{"formula": "CrLaOTe2", "sg": "Pnma", "xc": "r2SCAN", "calculated bandgap [eV]": 0.5}
{"formula": "Ni2CaSi", "sg": "Pmmn", "xc": "PBE", "calculated bandgap [eV]": 0.0}
{"formula": "ZnMoZr", "sg": "Imma", "xc": "r2SCAN", "calculated bandgap [eV]": 0.0}
{"formula": "PtBaS3", "sg": "P6_3/mmc", "xc": "r²SCAN+rVV10", "calculated bandgap [eV]": 0.8}
{"formula": "CaVO3", "sg": "C2/c", "xc": "r²SCAN+U", "calculated bandgap [eV]": 0.2}
{"formula": "ZnSiSb2", "sg": "I-42d", "xc": "HSE06", "calculated bandgap [eV]": 1.1}
{"formula": "HfTiO4", "sg": "I41/a", "lab value": "HfTiO4 (orthorhombic, Pbcn): optical gap = 3.42 eV (film, as deposited, indirect allowed transition, XPS Hf:Ti 0.48:0.52, optical absorption)", "xc": "r2SCAN", "calculated bandgap [eV]": 3.7}
{"formula": "caesium antimony chloride", "sg": "R3m", "lab value": "Cs3Sb2Cl9 (α): band gap = 3.0 eV", "xc": "HSE06", "calculated bandgap [eV]": 3.4}
{"formula": "Rh3ScC", "sg": "Pm-3m", "xc": "r2SCAN", "calculated bandgap [eV]": 0.0}
{"formula": "La2PdPtGe6", "sg": "P4mm", "xc": "r2SCAN", "calculated bandgap [eV]": 0.0}
{"formula": "sodium hexachlorozirconate(IV)", "sg": "P321", "xc": "HSE06", "calculated bandgap [eV]": 5.0}
{"formula": "FeCa2O3Cl", "sg": "P4/nmm", "lab value": "optical gap = 2.19 eV (from a direct-gap Tauc fit, at an unstated temperature, by optical absorption)", "xc": "r²SCAN+U", "calculated bandgap [eV]": 2.8}
{"formula": "VCrNiAl7", "sg": "I4/mmm", "case": "no spin", "xc": "r2SCAN", "calculated bandgap [eV]": 0.0}
{"formula": "lead tetrafluoroberyllate", "sg": "P-3m1", "xc": "HSE06+D3", "calculated bandgap [eV]": 6.3}
{"formula": "Mn2GeO4", "sg": "Fd-3m", "xc": "PBE", "calculated bandgap [eV]": 0.1}
{"formula": "wurtzite boron monophosphide", "lab value": "BP (zinc blende, F-43m): band gap = 2.0 eV", "xc": "PBE", "calculated bandgap [eV]": 1.1}
{"formula": "Rb2CrCl4", "sg": "I4/mmm", "xc": "HSE06", "calculated bandgap [eV]": 0.8}
{"formula": "barium silicofluoride", "sg": "R-3m", "xc": "DD-RSH-CAM with spin-orbit coupling", "calculated bandgap [eV]": 14.6}
{"formula": "Sn2Ba3Li4N6", "sg": "C2/m", "xc": "r²SCANh", "calculated bandgap [eV]": 2.6}
{"formula": "AlAuO2", "sg": "I4_1/a", "case": "start: r²SCAN", "xc": "GW (G0W0@r²SCAN)", "calculated bandgap [eV]": 1.6}
{"formula": "dirubidium uranium hexafluoride", "sg": "Cmcm", "xc": "r2SCAN", "calculated bandgap [eV]": 1.1}
{"formula": "HgSi2O4Cl2", "sg": "P-1", "xc": "HSE06", "calculated bandgap [eV]": 4.2}
{"formula": "PdBe2S3", "sg": "P4_2/mmc", "xc": "HSE06", "calculated bandgap [eV]": 2.5}
{"formula": "In2PS", "sg": "Amm2", "xc": "HSE06", "calculated bandgap [eV]": 1.7}